{"compound": "NiZn13 intermetallic", "space_group": "C2/m", "system": "(110) surface, film thickness 12.0 Å", "method": "DFT-r2SCAN", "work function [eV]": 4.5}
{"compound": "La6Sn2NO", "space_group": "Fm-3m", "system": "Ga substituting for Sn, 1 in 8", "method": "DFT-PBEsol", "remark": "doubtful", "energy of substitution [eV]": 1.0}
{"compound": "magnesium zinc aluminum oxide MgZnAl4O8", "space_group": "R3m", "system": "nitrogen on the oxygen site (next to 2 Al, 1 Mg and 1 Zn), 1 out of 16", "method": "DFT-PBEsol", "energy of substitution [eV]": 5.4}
{"compound": "Cu3Sn intermetallic", "space_group": "P63/mmc", "method": "PET-OMat-S (machine-learned potential)", "V/N [Å3/atom]": 14, "measured": "Cu3Sn (Cmcm): volume 14.28 Å³/atom (293 K, diffraction)"}